Calculated properties

When Au3VTe4 [P-43m, cubic] is calculated with r²SCAN, the lowest optical-branch frequency at the BZ center (negative for an imaginary mode) is 33.30 cm^-1.
When HgZn4S5 [I-4, tetragonal] (+0.8% biaxial strain in the (001) plane) is calculated with r²SCAN, the lowest optical-branch frequency at the BZ center (negative for an imaginary mode) is 55.56 cm^-1, the orientationally averaged electronic relative permittivity ε_r,∞ is 5.970 and the static refractive index n(0) averaged over directions is 2.443.
When BaCaZnMg [F-43m, cubic] is calculated with PET-OMat-S (machine-learned potential), the lowest optical-branch frequency at the BZ center (negative for an imaginary mode) is 61.13 cm^-1.
We ran r²SCAN on NbFeSb [F-43m] and found that its lowest optical-branch frequency at the BZ center (negative for an imaginary mode) is 209.2 cm^-1, its isotropic average of the lattice thermal conductivity tensor at 300 K is 30.43 W/(m K) and its direction-averaged lattice contribution to the thermal conductivity at 300 K with every element isotopically pure is 30.75 W/(m K). As measured, it has a thermal conductivity of 17 W/(m K) (polycrystal, 295 K).
When CoPSe [P213, cubic] is calculated with vdW-DF2, the lowest optical-branch frequency at the BZ center (negative for an imaginary mode) is 145.8 cm^-1.
When TiWCN [Pmn21, orthorhombic] is calculated with GGA-PBEsol, the lowest optical-branch frequency at the BZ center (negative for an imaginary mode) is 151.4 cm^-1, the EPC constant λ is 0.699 and the electronic mean free path ℓ at 300 K is 1.890 nm.
We ran HSE on D022 NbPd3 [I4/mmm, tetragonal] (+1.8% shear strain between [110] and [001]) and found that its lowest optical-branch frequency at the BZ center (negative for an imaginary mode) is 140.3 cm^-1.
When GeSi5C6 [R3, rhombohedral] is calculated with GGA-PBEsol, the lowest optical-branch frequency at the BZ center (negative for an imaginary mode) is 218.3 cm^-1, the orientationally averaged electronic relative permittivity ε_r,∞ is 7.316, the static refractive index n(0) averaged over directions is 2.705 and the birefringence n_∥ − n_⊥ relative to the optic axis is 0.065.